Computed values

With PET-OMat-S (machine-learned potential), we obtain for Na2AcYTe2S2 (P2/m) a bulk elastic modulus of 31 GPa.

Calculations on Ti3Ta2NbW3Al3 (Imm2) with HSE06 yield a bulk elastic modulus of 193 GPa.

Calculations on KBiSSe (R3m) with PET-MAD-S 1.6 (machine-learned potential) yield a bulk elastic modulus of 36 GPa.

Calculations on Zr8CoNi3 (P422) with PBEsol yield a bulk elastic modulus of 130 GPa.

Calculations on CoNiCuSn2 (P3m1) with HSE06 yield a bulk elastic modulus of 135 GPa.

With PET-MAD-S 1.6 (machine-learned potential), we obtain for Zr2AgSi (P4/mmm) a bulk elastic modulus of 115 GPa.

With PBEsol, we obtain for Li2CuNi5 (I4/mmm) a bulk elastic modulus of 143 GPa.

Calculations on lonsdaleite (C) (P63/mmc) with r2SCAN yield a bulk elastic modulus of 451 GPa. As measured, C (diamond, Fd-3m) has a bulk modulus of 442 GPa (ultrasonic measurement).

With SevenNet-0 (machine-learned potential), we obtain for Hf4ZnGaO2 (P-6m2) a bulk elastic modulus of 161 GPa.

Calculations on ZrIn2Zn (I4/mmm) with PBEsol yield a bulk elastic modulus of 92 GPa.

Calculations on zincblende MgSe with LDA yield a bulk elastic modulus of 51 GPa. Experimentally, MgSe (Fm-3m) has a bulk modulus of 62.8 GPa (powder, energy-dispersive X-ray diffraction under pressure).

Calculations on LiHfIrGe (F-43m) with PET-MAD-S 1.6+D3(BJ) (machine-learned potential) yield a bulk elastic modulus of 159 GPa.